{"formula": "BeTe (beryllium telluride)", "sg": "F-43m, cubic", "expt.": "bulk modulus = 66.8 GPa", "xc": "DFT (r2SCAN)", "bulk modulus [GPa]": 59}
{"formula": "cubic perovskite potassium niobate", "expt.": "KNbO3 (Amm2): bulk modulus = 142 GPa (high-pressure X-ray diffraction)", "xc": "PBE+D3", "bulk modulus [GPa]": 183}
{"formula": "cubic potassium zinc fluoride", "expt.": "bulk modulus = 79.97 GPa (cubic perovskite, 295 K, adiabatic, from single-crystal elastic constants, ultrasonic pulse)", "xc": "vdW-DF-cx", "bulk modulus [GPa]": 76}
{"formula": "Y3Ga5O12 garnet", "expt.": "bulk modulus = 175 GPa (garnet, single crystal, from measured elastic constants, Brillouin scattering)", "xc": "revTPSS", "bulk modulus [GPa]": 165}
{"formula": "mullite-type BiMn2O5", "expt.": "bulk modulus = 138 GPa (synchrotron powder XRD in diamond anvil cell)", "xc": "vdW-DF2", "bulk modulus [GPa]": 125}
{"formula": "CeAl2", "sg": "Fd-3m", "expt.": "bulk modulus = 63 GPa (C15 Laves, powder, 298 K, methanol-ethanol medium, high-pressure XRD)", "xc": "optB88-vdW", "bulk modulus [GPa]": 70}
{"formula": "B2 nitinol", "expt.": "bulk modulus = 140 GPa (B2)", "xc": "DFT-LDA", "bulk modulus [GPa]": 191}
{"formula": "cubic sodium sulfide", "expt.": "bulk modulus = 49.4 GPa (antifluorite, isothermal, literature value used as model input)", "xc": "vdW-DF-cx", "bulk modulus [GPa]": 28}